First-principles data

calcium lead titanium oxide CaPbTi2O6 in #99, -2.4% axial strain in the [110] direction
functional: PET-OMAD-S (machine-learned potential)
volume per atom: 12.3 A^3/atom

titanium oxide TiO2 in #154, under biaxial strain of -1.6% in the (0001) plane
functional: rev-vdW-DF2
volume per atom: 18.3 A^3/atom
experiment: unstrained TiO2 (P42/mnm): volume = 10.41 Å³/atom (diffraction)

zinc telluride ZnTe in #181, under biaxial strain of +2.25% in the (0001) plane
functional: DFT (r2SCAN)
volume per atom: 26.4 A^3/atom
experiment: unstrained ZnTe (F-43m): volume = 28.22 Å³/atom (diffraction)

Pt
functional: DFT (PBE)
volume per atom: 15.7 A^3/atom
experiment: volume = 15.09 Å³/atom (diffraction)

cobalt nitride Co3N4 in #227
functional: DFT (LDA)
volume per atom: 8.4 A^3/atom

barium strontium hafnium oxide BaSrHf2O6 in #123, under 3 GPa
functional: DFT (PBE)
volume per atom: 14.2 A^3/atom

Sr5CaSnGeO2 in #38
functional: DFT (r2SCAN)
volume per atom: 25.7 A^3/atom

Pb2WTeO8 in I-4
functional: DFT (r2SCAN)
volume per atom: 15.2 A^3/atom

quartz-type GeO2
functional: DFT (LDA)
volume per atom: 12.9 A^3/atom
experiment: volume = 13.54 Å³/atom (298 K, diffraction)

Be2ZnF6 in C222, +2.4% biaxial strain in the (001) plane
functional: PET-OMat-S (machine-learned potential)
volume per atom: 15.7 A^3/atom

cubic perovskite CaHfO3 in #221
functional: MACE-MPA-0 (machine-learned potential)
volume per atom: 13.8 A^3/atom

layered perovskite K2La2Ti3O10, under biaxial strain of +0.8% in the (110) plane
functional: DFT (PBE)
volume per atom: 13.7 A^3/atom

aluminum lead tantalum oxide AlPb2TaO6 in #38
functional: r2SCAN+rVV10
volume per atom: 12.1 A^3/atom

Ru4Mn intermetallic in #166, under 4.5 GPa
functional: MACE-MPA-0 (machine-learned potential)
volume per atom: 13.3 A^3/atom

pyrite-type PdS2 in #205
functional: PW91
volume per atom: 17.7 A^3/atom
experiment: PdS2 (Pbca): volume = 18.99 Å³/atom (diffraction)

sodium niobium sulfide NaNbS2 in #194
functional: DFT (r2SCAN)
volume per atom: 18.0 A^3/atom
experiment: volume = 17.81 Å³/atom (diffraction)